Computed values

[r2SCAN] Zr3FeAl5 (P-3m1), (11-20) surface: surface energy = 1.9 J/m2
[r2SCAN+rVV10] trigonal Ga16TeO24F6 (P-3): magnetic moment = 0.0 μ_B/atom
[r2SCAN] rock-salt GeS (Fm-3m): calculated density = 4.43 g/cc, cohesive energy = 3.56 eV atom⁻¹, total density of states (TDOS) at E_F = 0.003 per eV per atom [experimental value: GeS (Pnma): cohesive energy 715 kJ/mol (heats of formation); GeS (amorphous): density 3.31 g/cm³ (freshly precipitated powder)]
[r2SCAN] tetragonal Tc2MoSi (P4_2/n): modulus of elasticity in shear = 104 GPa, modulus of elasticity in tension = 275 GPa
[r2SCAN] orthorhombic Sn3NiY (Cmmm), (131) facet, without spin polarization: surface energy = 0.8 J/m2
[r2SCAN] Zr (R-3m): V/N = 24 Å³ per atom [experimental value: Zr (Im-3m): volume 23.72 Å³/atom (diffraction)]
[r2SCAN+rVV10] CaBe2As2 (P-3m1): calculated density = 3.95 g/cc, formation energy with respect to competing phases = -116 meV atom⁻¹, cohesive energy = 3.99 eV atom⁻¹
[r2SCANh] SrMg5Zn12N12 (P-31m): calculated density = 5.69 g/cc, formation energy with respect to competing phases = 65 meV atom⁻¹